{"compound": "LuInP2O8", "space_group": "I-4m2", "method": "r²SCAN", "B0 [GPa]": 162}
{"compound": "Sc2InYN4", "space_group": "Cm", "method": "evGW0@PBEsol", "theoretical Eg [eV]": 2.05}
{"compound": "LuZr4", "space_group": "I4/m", "method": "r²SCAN", "out-of-plane (c-axis) ρλ product [10⁻¹⁶ Ω m²]": 9.163}
{"compound": "PdPt3S4", "space_group": "Fmmm", "method": "PBEsol", "B0 [GPa]": 140}
{"compound": "Cs3K2AuSb2", "space_group": "R-3m", "system": "ε_biax = +2.4% in the (0001) plane", "method": "r2SCAN+D3(BJ)", "atomic volume [Å³ per atom]": 41.9}
{"compound": "Ta3V2", "space_group": "I4/mmm", "method": "HSEsol", "theoretical Eg [eV]": 0.00}
{"compound": "tetragonal scheelite BiVO4", "system": "-1% [001] uniaxial strain", "method": "evGW0@r2SCAN", "theoretical Eg^dir [eV]": 3.813}
{"compound": "GaB3Sb2As2", "space_group": "Cm", "method": "PET-OMAD-S (machine-learned potential)", "E_f [eV/atom]": 0.24}
{"compound": "SrMgC2O6", "space_group": "R-3", "system": "-1% biaxial strain in the (0001) plane", "method": "r²SCAN", "ε⊥ (normal to the (0001) plane) [%]": 1.242}
{"compound": "TaGe2", "space_group": "Fddd", "method": "LDA", "remark": "doubtful: it includes the strain energy of another functional's geometry", "E_f [eV/atom]": -0.26}
{"compound": "Ni2CuIn", "space_group": "P4/mmm", "method": "vdW-DF-cx", "D(E) averaged from about 0.2 eV below to about 0.2 eV above EF [states/eV per atom]": 0.354, "average Fermi velocity [10⁵ m/s]": 4.149}
{"compound": "MgZn7Si4", "space_group": "P-43m", "method": "HSE06", "max. Γ phonon freq. (computed cell) [cm⁻¹]": 335.0, "alloy formation enthalpy from the Fm-3m parent compounds Mg2Si and Zn2Si [meV/atom]": 5.457}
{"compound": "BaSrMn2Sn2Sb2", "space_group": "Amm2", "method": "MACE-MPA-0 (machine-learned potential)", "E_f [eV/atom]": -0.40}
{"compound": "Mo3Ru", "space_group": "Immm", "method": "r2SCAN+SOC", "D(E) averaged from about 0.2 eV below to about 0.2 eV above EF [states/eV per atom]": 0.884, "average Fermi velocity [10⁵ m/s]": 4.353}
{"compound": "TaTiMn4", "space_group": "F-43m", "method": "PBEsol", "D(E) averaged from about 0.2 eV below to about 0.2 eV above EF [states/eV per atom]": 1.437, "spin polarization near EF [%]": -1.05, "polycrystalline shear modulus in the Voigt-Reuss-Hill approximation [GPa]": 72.65, "modulus of elasticity (Hill average) [GPa]": 196.8, "elastic tensor component C11 [GPa]": 300.0, "elastic tensor component C12 [GPa]": 187.7}
{"compound": "MgCdS2", "space_group": "P3m1", "system": "-1% [1-100] uniaxial strain", "method": "PBEsol", "strain energy Es [meV/atom]": 0.372, "stress along the uniaxial loading direction (positive for tension) [GPa]": -0.482}
{"compound": "Sc3C2", "space_group": "R-3m", "method": "OFR2", "E_f [eV/atom]": -0.61}
{"compound": "AgNCO", "space_group": "P21/m", "method": "LDA", "remark": "doubtful: it relaxed to a cell whose proportions differ from the given one's by over 8%", "atomic volume [Å³ per atom]": 13.4, "measured": "volume = 14.89 Å³/atom (diffraction)"}
{"compound": "AgCuZnSiSe4", "space_group": "I-4", "system": "ε_biax = +0.5% in the (100) plane", "method": "HSE06", "unit cell dimension c [Å]": 11.76, "ρ [g cm⁻³]": 5.235, "avg. NN distance rNN [Å]": 2.385, "shortest Si–neighbor distance in the first coordination shell [Å]": 2.300, "d_max from Si to its first coordination shell [Å]": 2.301, "ε⊥ (normal to the (100) plane) [%]": -0.630}
{"compound": "La3Y3InGa2Ge3", "space_group": "C2", "system": "ε_biax = -3% in the (001) plane", "method": "HISS", "theoretical Eg [eV]": 0.00}
{"compound": "CdSn2Te2Se", "space_group": "C2", "method": "r2SCAN+SOC", "D(E) averaged from about 0.4 eV below to about 0.4 eV above EF [states/eV per atom]": 0.148}
{"compound": "SiC", "space_group": "Cm", "system": "under an applied pressure of 3 GPa", "method": "r²SCAN", "lowest ω_opt(Γ) (< 0 if imaginary) [cm⁻¹]": 250.3}
{"compound": "ScPt5Si", "space_group": "P4/mmm", "method": "PBEsol+SOC", "remark": "doubtful: it includes the strain energy of another functional's geometry", "E_f [eV/atom]": -0.91}
{"compound": "Cu4Zr2Se3S3", "space_group": "Cm", "method": "PBEsol", "atomic volume [Å³ per atom]": 19.3}